Calculated properties

formula & space group & functional & result & experimental value \\
\hline
MgF2 & Pnma & DFT-HSE06 & theoretical least direct gap 9.35 eV & MgF2 (P42/mnm): optical gap 11.8 eV (single crystal, approximate one-photon absorption edge) \\
MgZn3O4 & P-43m & DFT-HSE06 & theoretical least direct gap 3.06 eV & Mg0.25Zn0.75O (alloy, wurtzite, P63mc): band gap 3.8 eV (film, 300 K, optical absorption) \\
CaTe & P63/mmc & DFT-HSE06 & theoretical least direct gap 3.18 eV; theoretical band gap with spin-orbit coupling 2.68 eV & CaTe (Fm-3m): optical gap 4.1 eV \\
Gd3Lu4ScH8O8 & P-4m2 & DFT-HSE06 & theoretical least direct gap 4.42 eV; theoretical band gap with spin-orbit coupling 4.20 eV & - \\
Cd2GeSiP4 & I-4 & r2SCANh & theoretical least direct gap 2.13 eV; theoretical band gap with spin-orbit coupling 2.13 eV; density 4.30 g/cm³ & - \\
ZnBe(CN2)2 & I-42d & DFT-HSE06 & theoretical least direct gap 4.80 eV & - \\
CaTa2O6 & Pbcn & DFT-HSE06 & theoretical least direct gap 6.05 eV; theoretical band gap with spin-orbit coupling 5.95 eV & CaTa2O6 (phase not stated): band gap 4.0 eV \\
KB4P5 & P2221 & DFT-HSE06 & theoretical least direct gap 2.57 eV & - \\
NaCaP & P-62m & DFT-r2SCAN & theoretical least direct gap 1.75 eV & - \\
LiCa3CoO6 & R-3c & DFT-HSE06 & theoretical least direct gap 1.80 eV & - \\
CaScGaSiO6 & P21/c & DFT-HSE06 & theoretical least direct gap 6.33 eV; theoretical band gap with spin-orbit coupling 6.33 eV & - \\
Cd2ZnSe3 & Pnma & DFT-HSE06 & theoretical least direct gap 1.90 eV; theoretical band gap with spin-orbit coupling 1.76 eV & Cd2ZnSe3 (alloy, P63mc): band gap 1.99 eV (295 K, photoluminescence) \\
Ba3CaAl8O16 & P-31m & DFT-HSE06 & theoretical least direct gap 6.16 eV & - \\
K2TiCl4 & Pbam & r2SCAN+U & theoretical least direct gap 2.33 eV & - \\
Ba2PtHfO6 & Fm-3m & DFT-HSE06 & theoretical least direct gap 3.50 eV; theoretical band gap with spin-orbit coupling 3.40 eV & - \\
GeSi2 & P-6m2 & DFT-HSE06 & theoretical least direct gap 1.02 eV; theoretical band gap with spin-orbit coupling 0.50 eV & - \\
pyrochlore Gd2Sn2O7 & - & DFT-HSE06 & theoretical least direct gap 4.53 eV & band gap 4.9 eV (experimental value quoted from Pei et al.) \\
LuAc2AlO6 & R-3 & DFT-HSE06 & theoretical least direct gap 6.03 eV; theoretical band gap with spin-orbit coupling 5.95 eV & - \\
ScRhO3 & R-3 & DFT-HSE06 & theoretical least direct gap 3.67 eV; density 5.89 g/cm³; energy above competing phases 51 meV/atom & - \\
NaLi5BeTe4 & C2/c & DFT-HSE06 & theoretical least direct gap 3.02 eV & - \\
KLaMgWO6 & Pc & DFT-r2SCAN & theoretical least direct gap 3.37 eV & - \\
SiSe2 & I41/a & DFT-HSE06 & theoretical least direct gap 3.49 eV; theoretical band gap with spin-orbit coupling 3.31 eV & SiSe2 (phase not stated): band gap 2.4 eV \\
rhombohedral KNbO3 & R3m & HSEsol & theoretical least direct gap 4.58 eV; density 4.75 g/cm³; energy above competing phases -88 meV/atom & KNbO3 (Amm2): density 4.59 g/cm³ (298 K) \\
CuInGaO4 & P2/m & DFT-HSE06 & theoretical least direct gap 2.42 eV; theoretical band gap with spin-orbit coupling 2.41 eV; density 6.44 g/cm³; energy above competing phases 16 meV/atom & - \\